formula & symmetry & case & experiment & theory & remark & result \\
\hline
Sc4Au3Cd & R-3m & at 3 GPa & - & DFT (PBEsol) & - & density of states within about 0.2 eV of the Fermi level 0.842 states/eV per atom \\
TaPt & Cmcm & -1.5% biaxial strain in the (010) plane & - & HSE06 hybrid DFT & without LO-TO splitting & highest zone-center phonon frequency 202 cm⁻¹ \\
hexagonal Ni3InSn2 & P6/mmm, No. 191 & (0001) in-plane biaxial strain of +3%, no out-of-plane cell relaxation & - & vdW-DF-cx & - & density of states within about 0.2 eV of the Fermi level 0.421 states/eV per atom; energy relative to the unstrained cell 24.68 meV/atom; mean in-plane stress, positive in tension 6.914 GPa \\
hcp Cd & - & at 3 GPa & Cd (P63/mmc) at ambient pressure: volume = 21.59 Å³/atom (diffraction) & PET-OMat-S (machine-learned potential) & doubtful: it relaxed to a cell whose proportions differ from the given one's by over 8% & volume 21.2 Å³ per atom \\
Ca2HfZrAs4 & P2/m & - & - & r2SCAN meta-GGA & - & density of states within about 0.2 eV of the Fermi level 0.110 states/eV per atom \\
tetragonal TiNbAu & P4/nmm, No. 129 & at 16 GPa & - & SevenNet-l3i5 (machine-learned potential) & - & volume 16.0 Å³ per atom \\
tetragonal NbPt6Sn & P4/mmm, No. 123 & - & - & DFT (PBEsol) & - & lowest optical phonon at the zone centre (negative if imaginary) 60.13 cm⁻¹; resistivity from phonons at 300 K (in the basal plane) 74.86 μΩ cm; resistivity from phonons at 300 K (along c) 64.17 μΩ cm; electron-phonon coupling constant λ 0.528; electrons' mean free path at 300 K 3.128 nm \\
rhombohedral ordered Mg0.4Zn0.6S0.8Te0.2 & R3m, No. 160 & - & - & SevenNet-0 (machine-learned potential) & - & volume 23.1 Å³ per atom \\